First-principles data

Formula, Symmetry, Functional, Remark, Result, experiment
tetragonal zircon BiVO4, I41/amd, HSE06 hybrid DFT, -, unit-cell edge length a 7.311 Å; lattice constant c 6.409 Å, "a = 7.303, c = 6.584 Å (diffraction)"
spinel ZFO, -, DFT (PBE), the highest of several, ν_LO(Γ) 485 cm⁻¹, -
A15 Mo3Al, Pm-3n, optB86b-vdW, -, average volume per atom 15 Å^3/atom, -
zirconium triselenide (ZrSe₃), P2₁/m, revPBE+D3, -, average volume per atom 22 Å^3/atom, volume 23.89 Å³/atom (diffraction)
half-Heusler GdPdBi, -, optB86b-vdW, -, enthalpy of formation -0.9 eV per atom, -
cubic cesium lead trichloride, -, HSEsol, -, enthalpy of formation -1.6 eV per atom, -
cubic Laves phase LuAl₂, Fd3̄m, AM05, -, average volume per atom 19 Å^3/atom, -
Zn2P2S6, C2/m, BEEF-vdW, -, enthalpy of formation -0.4 eV per atom, -